Simulation summary

According to r²SCAN+U, Fe$_{2}$Mo$_{2}$O$_{5}$F$_{3}$ [Amm2, no. 38] has a net magnetic moment of 0.00 μB/atom.

Experimentally, WB4 (hexagonal hP10, P63/mmc) has a bulk modulus of 262.5 GPa (single crystal, 295 K, single-crystal X-ray diffraction under pressure to 54 GPa). At the DFT (PBE) level, WB$_{4}$ [P6$_{3}$/mmc, no. 194] shows a bulk modulus of 295 GPa.

At the r²SCAN+U level, Tl$_{7}$Ni$_{2}$F$_{11}$ [I4/mmm, no. 139] shows a net magnetic moment of 0.00 μB/atom.

According to DFT (PBE), GdScRh2 [P4/mmm] has a volume of 20.9 Å³/atom.